First-principles data

[DFT (LDA)] SnPdPtRh (No. 47), neutral Pt monovacancy, 32-atom supercell, referenced to the pure elements (remark: doubtful: it includes the strain energy of another functional's geometry): defect formation energy = 1.66 eV
[WC] kesterite-type copper zinc tin selenide, S substituting for Se, 1 of 20 replaced: computed gap between filled and empty levels = 0.033 eV
[DFT-PBEsol] IrTe5 (C2/m), (010) surface, 8.1 Å film: surface energy = 0.66 J/m2
[DFT (LDA)] (100) BiPt2Y2 surface (No. 127), film thickness 15.8 Å (remark: doubtful): density of states within about 0.2 eV of the Fermi level = 0.445 states/eV per atom
[DFT (r2SCAN)] Al5Pt2Ni2Si3 (No. 42): density = 6.620 g/cm³, mean distance to the nearest neighbour = 2.399 Å, lattice constant a = 7.894 Å, lattice constant b = 7.919 Å, lattice constant c = 11.66 Å, mean distance from Al to its 10 nearest neighbours = 2.687 Å
[hybrid DFT (HSE06)] Pt3Se4Te2, neutral Pt vacancy (next to 3 Se and 3 Te) in a sheet, 27-atom cell, from the pure elements (remark: doubtful: it includes the strain energy of another functional's geometry): defect formation energy = 3.44 eV
[HLE17] (110) AlPtRhMn surface (No. 216), film thickness 4.3 Å: density of states within about 0.2 eV of the Fermi level = 0.391 states/eV per atom, spin polarisation near the Fermi level = -8.68 %, largest spin moment on one atom = 4.293 μB
[hybrid DFT (HSE06)] potassium bismuth disulfide (No. 164): computed widest gap near the Fermi level = 1.940 eV, computed gap between filled and empty levels = 1.940 eV; vs lab value: KBiS2 (R-3m): band gap 1.55 eV (powder, diffuse reflectance)